Calculated properties

Q: What does GGA-PBEsol give for the point defect $\mathrm{Va_{Ti}}^{0}$ in O$_{3}$SrTi (#123) (30-atom supercell at +1.5% (001) epitaxial strain)?
A: The average outward displacement of the defect's nearest neighbors is 0.114 Å and the maximum atomic displacement in the host lattice is 0.172 Å.

Q: What does rSCAN give for a sheet of ZrSn2S6?
A: The hole effective mass (harmonic mean over directions) is 0.411 mₑ.

Task: estimate the PET-OMat-S (machine-learned potential) result for Ga$_{3}$InSb$_{4}$ (#215).
Answer: K$_{0}$ 42 GPa

In the lab, SSn (Fm-3m) shows a volume of 24.39 Å³/atom (diffraction).
Task: estimate the r²SCAN result for NaCl-type SSn.
Answer: V/N 24.4 Å3/atom

Task: estimate the PBE0@PBE result for the AlAsIn$_{2}$P$_{2}$(0 1 0) surface (#8) (film 8.2 angstroms in thickness).
Answer: electron affinity χ 3.34 eV

Task: estimate the MEAM (force field) result for the (010) surface of CoFe (Cmmm) (8.0 Å film).
Answer: surface energy per unit area 2.24 J/m2

Task: estimate the r²SCAN result for the CdPbTe$_{2}$(11$\bar{2}$0) surface (#166) (film 4.4 angstroms in thickness).
Answer: electron affinity χ 3.75 eV

Task: estimate the optB86b-vdW result for a sheet of GaIn$_{5}$Se$_{6}$.
Answer: calculated energy band gap 1.42 eV

Task: estimate the LDA result for MoO$_{6}$W (#7).
Answer: calculated largest gap near E$_{F}$ 1.583 eV and calculated energy of the lowest unoccupied state relative to the highest occupied state 1.583 eV

In the lab, ZnBi (P63mc) shows a volume of 33.44 Å³/atom (diffraction).
Q: What does PET-OMat-S (machine-learned potential) give for ZnBi (Pbca)?
A: The V/N is 28.3 Å3/atom.

Task: estimate the GGA-PBEsol result for the AgBrClNa(11$\bar{2}$0) surface (#160) (film 8.1 angstroms in thickness).
Answer: valence band maximum below the vacuum level 5.58 eV

Q: What does GGA-PBE give for Al$_{2}$Ga$_{2}$NP$_{3}$ (#6)?
A: The calculated energy band gap is 0.00 eV.

Task: estimate the LDA result for the IrO$_{2}$(1 0 0) surface (#136) (film 4.5 angstroms in thickness).
Answer: electronic density of states near the Fermi level (within about 0.2 eV) 0.914 states/eV per atom

Task: estimate the rVV10 result for Cl$_{4}$Cr$_{3}$InO$_{4}$ (#25).
Answer: a-axis length 3.906 Å, b-axis length 6.692 Å, c-axis length 7.815 Å, density 3.874 g/cm^3, nearest-neighbor distance averaged over all atoms 2.150 Å and average spacing between neighboring layers 7.815 Å

Q: What does LDA give for a sheet of ClY (#166) (3-layer stack)?
A: The cleaving energy is 0.19 J/m2.

Task: estimate the GGA-PBE result for the CoIrNiSi$_{6}$(1 0 0) surface (#107) (film 5.8 angstroms in thickness).
Answer: surface energy per unit area 1.42 J/m2

Task: estimate the GGA-PBEsol result for a sheet of HfNbS$_{4}$ (#10) (4-layer stack) (remark: doubtful).
Answer: electronic density of states near the Fermi level (within about 0.2 eV) 0.405 states/eV per atom

Task: estimate the r²SCAN result for BiLi$_{4}$Nb$_{2}$O$_{12}$Ta (#146) (remark: doubtful: it includes the strain energy of another functional's geometry).
Answer: E$_{mix}$ (ref. Li$_{2}$TaNbO$_{6}$ and Li$_{2}$BiNbO$_{6}$, both R3) 2.276 meV atom⁻¹

Q: What does GGA-PBE give for Ca3LaSn2 (P-3m1)?
A: The density is 4.410 g/cm^3, the nearest-neighbor distance averaged over all atoms is 3.292 Å, the a-axis length is 5.443 Å, the c-axis length is 7.287 Å, the mean interatomic distance between lanthanum and its 11 nearest neighbouring atoms is 3.644 Å and the mean interatomic distance between calcium and its 11 nearest neighbouring atoms is 3.535 Å.

Task: estimate the GGA-PBE result for the MoSi$_{4}$W(1 0 0) surface (#12) (film 7.9 angstroms in thickness).
Answer: surface energy per unit area 2.35 J/m2

Q: What does r2SCAN+rVV10 give for the CNVW(11$\bar{2}$0) surface (#160) (film 4.5 angstroms in thickness)?
A: The work function φ is 4.66 eV.

Q: What does GGA-PBEsol give for the (010) surface of PtPdSi2 (P21/m) (5.3 Å film)?
A: The surface energy per unit area is 1.66 J/m2.

In the lab, undoped O2Si (amorphous) shows a band gap of 8.9 eV (approximate).
Task: estimate the GGA-PBE result for the point defect $\mathrm{N_{O}}$ (site 3 of 3) in O$_{2}$Si (#46) (x_N = 6.25%).
Answer: calculated largest gap near E$_{F}$ 3.975 eV and calculated energy of the lowest unoccupied state relative to the highest occupied state 0.875 eV

Task: estimate the TPSS result for the point defect $\mathrm{P_{As}}$ in chalcopyrite As$_{2}$MgSi (1-in-16 replacement) (remark: doubtful: it includes the strain energy of another functional's geometry).
Answer: substitution energy E$_{sub}$ -0.25 eV

Q: What does PBE+D3(BJ) give for the point defect $\mathrm{Va_{I}}^{0}$ in BrCs$_{3}$I$_{2}$ (#65) (24-atom host supercell, chemical potentials taken from the elemental phases) (remark: doubtful: it includes the strain energy of another functional's geometry)?
A: The ΔE$_{f}$ is 4.51 eV.

Q: What does LDA give for the O$_{4}$TiV(1 0 0) surface (#65) (film 6.4 angstroms in thickness)?
A: The nearest-neighbor distance averaged over all atoms is 1.802 Å, the slab thickness between the outermost nuclei is 5.993 Å and the shortest interatomic distance is 1.711 Å.

Q: What does GGA-PBE give for Cu$_{3}$Ni (#221) (remark: doubtful: it includes the strain energy of another functional's geometry)?
A: The E$_{f}$ is 0.04 eV per atom.

Task: estimate the LAK result for the point defect $\mathrm{Zr_{Ti}}^{0}$ in N$_{2}$TiZr (#166) (28 atoms/cell).
Answer: electronic density of states near the Fermi level (within about 0.4 eV) 0.385 states/eV per atom

Q: What does GGA-PBEsol give for the point defect $\mathrm{Ge_{C}}^{0}$ in CGe$_{2}$Si$_{2}$Sn (#156) (24 atoms/cell)?
A: The maximum atomic displacement in the host lattice is 0.447 Å.

Task: estimate the PBE+U result for a sheet of BrCrO.
Answer: electron affinity χ 4.72 eV

Task: estimate the GGA-PBEsol result for the point defect $\mathrm{Va_{Mo}}^{0}$ in B$_{4}$Mo (#71) (25 atoms/cell).
Answer: electronic density of states near the Fermi level (within about 0.4 eV) 0.195 states/eV per atom

Task: estimate the r2SCAN+rVV10 result for Cd$_{3}$PbS$_{2}$Se$_{2}$ (#139).
Answer: electronic density of states near the Fermi level (within about 0.4 eV) 0.078 states/eV per atom